Crystal & Symmetry & System & Theory & Remark & Result & measured \\
\hline
orthorhombic BaBr2 & Pnma & - & PET-OMAD-S (machine-learned potential) & - & volume per atom 33.0 Å³ per atom & volume = 33.90 Å³/atom (diffraction) \\
moschelite (mercury(I) iodide) & - & - & HSE06@PBE & - & calculated E$_{g}$ 2.18 eV & band gap = 2.37 eV (at 300 K, by optical absorption, on a single crystal) \\
orthorhombic MgZn$_{3}$O$_{4}$ & Pmm2 & +0.8% uniaxial strain along [100] & PBE+U & - & E(ε) − E(0) 0.265 meV per atom; uniaxial stress σ (positive in tension) 1.047 GPa & - \\
rhombohedral LiBiPb$_{2}$O$_{6}$ & R3 & - & PBEsol & - & hole effective mass (harmonic mean over directions) 1.892 m0 & - \\
WO3 & Pm-3m & +1% biaxial strain in the (001) plane, other dimensions held & r2SCAN & - & calculated E$_{g}$ 0.85 eV & WO3 (P21/c): band gap = 2.6 eV (n-type) \\
wurtzite magnesium telluride & - & - & PBE & without LO-TO splitting & highest optical phonon frequency at Γ 254 1/cm & - \\
tetragonal Mg$_{2}$Co$_{3}$O$_{5}$ & I$\bar{4}$m2 & - & PBEsol & - & ΔE$_{f}$ -1.46 eV atom⁻¹ & - \\
PbRuN2 & R3m & - & rev-vdW-DF2 & without LO-TO splitting & highest optical phonon frequency at Γ 568 1/cm & - \\
orthorhombic iron monoboride & Pnma & - & LDA & - & total magnetic moment per atom 0.53 μB/atom & saturation moment per atom = 0.56 μB (FeB type, bulk magnetic measurements) \\
dreyerite (BVO) & - & +1.2% uniaxial strain along [110] & PBE & - & a-axis lattice constant 7.409 angstrom; lattice parameter c 6.474 angstrom; crystal density 6.056 g cm⁻³; average nearest-neighbor distance 1.846 angstrom; minimum first-shell distance around V 1.730 angstrom; maximum first-shell V–neighbour separation r$_{max}$ 1.730 angstrom & unstrained BiVO4 (dreyerite, I41/amd): density = 6.25 g/cm³ (X-ray); unstrained BiVO4 (dreyerite, zircon type, I41/amd): a = 7.303, c = 6.458 Å \\
MgZnO2 & P3m1 & +1% biaxial strain in the (0001) plane & PBE+D3 & - & calculated direct band gap 1.759 eV & MgZnO2 (alloy, P63mc): band gap = 4.5 eV (film) \\
CuGaCl4 & P2/m & - & r2SCAN & doubtful & hole effective mass (harmonic mean over directions) 5.392 m0 & - \\